Calculated properties

As measured, YAs (Fm-3m) has a volume of 24.21 Å³/atom (diffraction). Within PBEsol, B1 yttrium monoarsenide is found to have a V/N of 23.7 Å^3/atom.
In experiments on CuAlO2 (R-3m), the volume is 10.04 Å³/atom (diffraction). Within PBEsol+D3, delafossite CuAlO2 (R-3m) is found to have a V/N of 9.8 Å^3/atom.